First-principles data

* FeBi₂SbO₈ (Cmmm, orthorhombic): r2SCAN+U magnetization 0.31 T, spin polarization ratio at the Fermi level 10 %
* SnPtRb₆ (Amm2, orthorhombic): r2SCAN meta-GGA magnetization 0.010 T, spin polarization ratio at the Fermi level 3 %
* PuHg₂CsBr₈ (P1̄, triclinic): r2SCAN+rVV10 magnetization 0.14 T
* Sr2Ti2O5 (Imma): r2SCAN meta-GGA magnetization 0.095 T, spin polarization ratio at the Fermi level 80 %
* EuBr₂F (P6₃/mmc, hexagonal): r2SCAN+rVV10 magnetization 0.72 T, spin polarization ratio at the Fermi level 85 %
* GdInI6 (C2): r2SCAN+rVV10 magnetization 0.25 T
* quadruple perovskite Mn₇BiO₁₂ (Cm, monoclinic): r2SCAN meta-GGA magnetization 1.58 T, spin polarization ratio at the Fermi level 100 %
* Mn₃O₅ (P1̄, triclinic): r2SCAN+U magnetization 1.55 T, spin polarization ratio at the Fermi level 100 %
* PaHCl₂ (R3m, rhombohedral): r2SCAN+rVV10 magnetization 0.28 T, spin polarization ratio at the Fermi level 100 %
* MnB (Cmcm): r2SCAN meta-GGA magnetization 1.46 T, spin polarization ratio at the Fermi level 8 %; vs measured: saturation moment per atom 0.77 μB (10 K, vibrating-sample magnetometry)
* VMo2O6 (P42/mnm): r2SCAN+U magnetization 0.59 T, spin polarization ratio at the Fermi level 100 %
* AlZnSrBa (R3m, rhombohedral): r2SCAN+rVV10 magnetization 0.063 T, spin polarization ratio at the Fermi level -29 %
* CrCoCl₆ (C2, monoclinic): r2SCAN+U+rVV10 magnetization 0.21 T
* Al₄AgSe₇ (Pmn2₁, orthorhombic): r2SCAN+rVV10 magnetization 0.035 T